First-principles data

cubic Laves phase NaPt2
functional: SevenNet-l3i5 (machine-learned potential)
remark: without LO-TO splitting
highest optical phonon frequency at Γ: 226 cm^-1

BaPb2Bi2 (P-3m1)
functional: DFT-PBE
remark: without LO-TO splitting
highest optical phonon frequency at Γ: 83 cm^-1

lanthanum platinum bismuthide (F-43m), on the lattice of LuPtBi
functional: SevenNet-0 (machine-learned potential)
remark: without LO-TO splitting
highest optical phonon frequency at Γ: 139 cm^-1

wurtzite gallium nitride, +4.5% shear strain between [1-100] and [0001]
functional: DFT-PBEsol
remark: without LO-TO splitting
highest optical phonon frequency at Γ: 677 cm^-1
observed: unstrained GaN (P63mc): highest zone-centre phonon 692 cm⁻¹ (300 K, inelastic x-ray scattering)

RuFe2Pd (P4/mmm)
functional: MACE-MPA-0 (machine-learned potential)
remark: not the ground state; without LO-TO splitting
highest optical phonon frequency at Γ: 210 cm^-1

tin disulfide, two-dimensional (2D) nanosheet
functional: PET-OMAD-S (machine-learned potential)
remark: without LO-TO splitting
highest optical phonon frequency at Γ: 351 cm^-1

GeAsSe, two-dimensional (2D) nanosheet, +1% uniaxial strain in its plane, at right angles to a shortest lattice vector
functional: SevenNet-l3i5 (machine-learned potential)
remark: without LO-TO splitting
highest optical phonon frequency at Γ: 273 cm^-1

InGa2AlO6 (Cm)
functional: SevenNet-l3i5 (machine-learned potential)
remark: without LO-TO splitting
highest optical phonon frequency at Γ: 729 cm^-1

hexagonal lanthanum oxysulfide (P-3m1), +2.4% biaxial strain in the (10-10) plane
functional: DFT-PBEsol
remark: without LO-TO splitting
highest optical phonon frequency at Γ: 389 cm^-1

Ta2MoZn (Fm-3m)
functional: DFT-PBEsol
remark: without LO-TO splitting
highest optical phonon frequency at Γ: 207 cm^-1

ZrPCl (P3m1), +2.4% biaxial strain in the (0001) plane
functional: PBE+D3(BJ)
remark: without LO-TO splitting
highest optical phonon frequency at Γ: 340 cm^-1

ZrGa3 (Pm-3m)
functional: DFT-r2SCAN
remark: without LO-TO splitting
highest optical phonon frequency at Γ: 225 cm^-1